Computed values

crystal & symmetry & system & method & remark & result & measured \\
\hline
β-magnesium arsenide & - & - & WC & - & calculated band gap 0.91 eV & Mg3As2 (cubic, Ia-3): band gap = 2.6 eV \\
2H-SnS2 & P-3m1 & -2.4% biaxial strain in the (0001) plane & PBE+D3(BJ) & - & strain normal to the (0001) plane 2.017 % & - \\
HZO & C2/c & - & rev-vdW-DF2 & - & volume 11.1 Å³/atom & - \\
Fe$_{2}$Co$_{2}$Ni & I4mm & - & DFT (PBEsol) & - & magnetic moment 1.83 μB/atom & - \\
BaSrTi2O6 & P4/mmm & +0.75% uniaxial strain along [001] & DFT (PBE) & - & lattice constant a 3.981 Å; lattice constant c 8.032 Å; density 5.436 g/cm³; mean distance to the nearest neighbour 2.150 Å; shortest distance from Sr to its first shell of neighbours 2.778 Å; longest distance from Sr to its first shell of neighbours 2.815 Å & - \\
WCrO$_{6}$ & P4/n & - & PET-OMat-S (machine-learned potential) & - & highest zone-centre vibration of the computed cell 981.2 cm⁻¹ & - \\
breathing pyrochlore CuGaCr$_{4}$S$_{8}$ & - & -2% [111] uniaxial strain & DFT (PBE) & - & largest spin moment on one atom 2.657 μB; energy relative to the unstrained cell 2.822 meV/atom & unstrained CuGaCr4S8 (F-43m): ordered moment = 2.47 μB (for Cr, 2 K, powder neutron diffraction) \\
In$_{2}$ScAlN$_{4}$ & Cm & under uniaxial strain of +2% in the [100] direction, other dimensions fixed & WC & - & energy relative to the unstrained cell 3.872 meV/atom; uniaxial stress, positive in tension 4.372 GPa & - \\
Sr$_{3}$P$_{4}$ & Fdd2 & - & TASK & - & calculated band gap 1.47 eV & - \\
In$_{5}$PAs$_{4}$ & I$\bar{4}$ & (001)-plane biaxial strain: +2%, cell clamped out of plane & DFT (PBEsol) & - & mean distance to the nearest neighbour 2.628 Å; shortest distance from As to its first shell of neighbours 2.665 Å; longest distance from As to its first shell of neighbours 2.671 Å & - \\
AlBN$_{2}$ & P$\bar{3}$m1 & - & DFT (LDA) & doubtful: it includes the strain energy of another functional's geometry & formation energy -0.84 eV/atom & - \\
silicon dioxide & Ima2 & (001) biaxial strain, ε = +1.6% & HSE06@PBE & - & calculated band gap 7.38 eV & unstrained SiO2 (phase not stated): band gap = 9.0 eV (indirect) \\
BiVS$_{4}$ & P2/m & - & DFT (LDA) & doubtful: the average over energy may be far from the value at the Fermi level itself, and can even change the other way & density of states within about 0.2 eV of the Fermi level 0.358 states/eV per atom & - \\
Sc$_{2}$GaN$_{3}$ & Immm & under 5 GPa pressure & DFT (PBE) & - & volume 10.8 Å³/atom & - \\
Mg4MnO5 & I4/mmm & +2% biaxial strain in the (001) plane & DFT (PBEsol) & - & magnetic moment 0.48 μB/atom & - \\
MgAl$_{2}$S$_{2}$Se$_{2}$ & R$\bar{3}$m & (0001) biaxial strain, ε = -2.4% & PBE+D3(BJ) & without LO-TO splitting & highest zone-center phonon 587 cm-1 & - \\